Computed values

PBE run on alpha-MoSi2 (I4/mmm) finished: density of states within about 0.2 eV of the Fermi level = 0.086 states/eV per atom
vdW-DF-cx run on TaCrN2 (Imm2) finished: density of states within about 0.2 eV of the Fermi level = 0.559 states/eV per atom, mean Fermi velocity = 2.700 10⁵ m/s
PBE+SOC run on LaAl2Ge2 (P-3m1), biaxially strained by -1.5% in the (0001) plane finished: density of states within about 0.2 eV of the Fermi level = 0.378 states/eV per atom
PBEsol run on In2Sb2Se3Te3 (Imm2), uniaxial [001] strain of -1% (remark: doubtful) finished: density of states within about 0.2 eV of the Fermi level = 0.378 states/eV per atom
PBE run on Ni3Sn (Pmmn) (remark: doubtful) finished: density of states within about 0.2 eV of the Fermi level = 0.626 states/eV per atom
AM05 run on Cu4SeTe3 (P-6m2) finished: density of states within about 0.2 eV of the Fermi level = 0.418 states/eV per atom
r²SCAN+D3(BJ) run on NbReS2Se2 (P-6m2), +1% uniaxial strain along [1-100] finished: density of states within about 0.2 eV of the Fermi level = 0.667 states/eV per atom, energy relative to the unstrained cell = 0.495 meV/atom, uniaxial stress, positive in tension = 0.909 GPa
LDA run on BiO2 (P42/mnm), uniaxial [001] strain of +3.6% finished: density of states within about 0.2 eV of the Fermi level = 0.372 states/eV per atom
PBEsol run on Hf2Ti2NbN5 (Imm2) finished: density of states within about 0.2 eV of the Fermi level = 0.419 states/eV per atom
r²SCAN run on Pb2TiNbO6 (P4/mmm), -4.5% uniaxial strain along [110] finished: density of states within about 0.2 eV of the Fermi level = 0.227 states/eV per atom
PBEsol run on Dy2IrNi (Fm-3m), ε = +1.5% along [001], all other strain components zero (remark: doubtful: the cells may be in different spin or electronic states, so their differences needn't come from the stated change) finished: density of states within about 0.2 eV of the Fermi level = 3.215 states/eV per atom, mean Fermi velocity = 1.056 10⁵ m/s, spin polarisation near the Fermi level = -85.43 %, energy relative to the unstrained cell = -28.97 meV/atom, uniaxial stress, positive in tension = 1.484 GPa
optB88-vdW run on Ti2PbC (P63/mmc) finished: density of states within about 0.2 eV of the Fermi level = 0.542 states/eV per atom
PBE run on CeRu2Si2 (I4/mmm) finished: density of states within about 0.2 eV of the Fermi level = 1.089 states/eV per atom, spin polarisation near the Fermi level = 32.68 %, largest spin moment on one atom = 0.376 μB
PBEsol run on WPb2 (P6222), at a pressure of 1.5 GPa finished: density of states within about 0.2 eV of the Fermi level = 0.685 states/eV per atom
LDA run on CoNiCu2 (P4mm), biaxially strained by -3.6% in the (001) plane finished: density of states within about 0.2 eV of the Fermi level = 0.781 states/eV per atom, mean Fermi velocity = 3.418 10⁵ m/s, spin polarisation near the Fermi level = -41.55 %, largest spin moment on one atom = 1.361 μB, energy relative to the unstrained cell = 23.34 meV/atom, mean in-plane stress, positive in tension = -10.65 GPa
r²SCAN run on TiNi2Cu (Fm-3m) finished: density of states within about 0.2 eV of the Fermi level = 0.869 states/eV per atom, mean Fermi velocity = 3.519 10⁵ m/s
r²SCAN run on Ge2SbGaTe5 (P3m1), uniaxial [0001] strain of +2.4% finished: density of states within about 0.2 eV of the Fermi level = 0.292 states/eV per atom
PBE run on Al3NSb2 (P3m1) finished: density of states within about 0.2 eV of the Fermi level = 0.237 states/eV per atom
r²SCAN+rVV10 run on ZnGeN2 (P-6m2), at 0.5 GPa finished: density of states within about 0.2 eV of the Fermi level = 0.363 states/eV per atom
r²SCAN run on SnReTe4 (P-6m2), at a pressure of 4 GPa finished: density of states within about 0.2 eV of the Fermi level = 0.715 states/eV per atom
PBEsol run on TiMoCSi (R3m) finished: density of states within about 0.2 eV of the Fermi level = 0.786 states/eV per atom, mean Fermi velocity = 3.570 10⁵ m/s
PBEsol run on NbCrSe2 (P-6m2), biaxially strained by +1% in the (10-10) plane (remark: not the ground state) finished: density of states within about 0.2 eV of the Fermi level = 0.410 states/eV per atom, mean Fermi velocity = 3.338 10⁵ m/s, spin polarisation near the Fermi level = 37.61 %, largest spin moment on one atom = 3.463 μB, energy relative to the unstrained cell = 2.823 meV/atom, mean in-plane stress, positive in tension = 2.268 GPa
PBE run on SrFeCO2 (P4/mmm) finished: density of states within about 0.2 eV of the Fermi level = 0.361 states/eV per atom, spin polarisation near the Fermi level = -1.67 %, largest spin moment on one atom = 2.040 μB
r²SCAN+rVV10 run on Ni finished: density of states within about 0.2 eV of the Fermi level = 1.257 states/eV per atom, mean Fermi velocity = 3.482 10⁵ m/s, spin polarisation near the Fermi level = -77.47 %, largest spin moment on one atom = 0.751 μB [measured: ordered moment 0.62 μB (for Ni, neutron scattering)]
LDA run on hcp Cu finished: density of states within about 0.2 eV of the Fermi level = 0.312 states/eV per atom, mean Fermi velocity = 10.22 10⁵ m/s
PBE+U run on PtCoO2 (R-3m) finished: density of states within about 0.2 eV of the Fermi level = 0.121 states/eV per atom
PBEsol run on hcp Zn finished: density of states within about 0.2 eV of the Fermi level = 0.182 states/eV per atom, mean Fermi velocity = 14.44 10⁵ m/s
r²SCAN+rVV10 run on Si5Ge3Sn2 (R3m), +1.5% biaxial strain in the (0001) plane, other dimensions held finished: density of states within about 0.2 eV of the Fermi level = 0.032 states/eV per atom
r²SCAN run on TiCrCSi (R3m), lattice fixed to that of TiMoCSi finished: density of states within about 0.2 eV of the Fermi level = 0.836 states/eV per atom, mean Fermi velocity = 2.478 10⁵ m/s
PBE run on MoVAl (I4mm) finished: density of states within about 0.2 eV of the Fermi level = 0.648 states/eV per atom, mean Fermi velocity = 2.765 10⁵ m/s
r²SCAN run on V2O2Se (I4/mmm) finished: density of states within about 0.2 eV of the Fermi level = 0.107 states/eV per atom, spin polarisation near the Fermi level = 99.89 %, largest spin moment on one atom = 1.952 μB
PBEsol run on Ti2Ru4IrAl3 (P4mm), -0.8% biaxial strain in the (001) plane finished: density of states within about 0.2 eV of the Fermi level = 0.468 states/eV per atom, energy relative to the unstrained cell = 2.564 meV/atom, mean in-plane stress, positive in tension = -3.560 GPa